When the (100) surface of GeZrO4 [Cmmm] (13.1 Å film) is calculated with PBE (remark: doubtful: it includes the strain energy of another functional's geometry), the E_surf is 0.68 J m-2.
When a (110)-oriented tetragonal IrCuAl2 surface [#123] (10.5 Å film) is calculated with PBE (remark: doubtful: it includes the strain energy of another functional's geometry), the E_surf is 1.47 J m-2.
We ran r2SCAN on monoclinic Zn6Se3TeS2 [#3] and found that its highest Γ-point phonon frequency of the simulation cell is 286.2 1/cm and its enthalpy of mixing ΔH_mix from the P2 end members Zn2SeTe and Zn2SeS is 15.27 meV per atom.
When rhombohedral Ca2Pt3O8 [#166] is calculated with LDA, the unit-cell edge length a is 6.192 angstrom and the unit cell dimension c is 15.02 angstrom. Experimentally, it has a = 6.196, c = 15.404 Å (diffraction).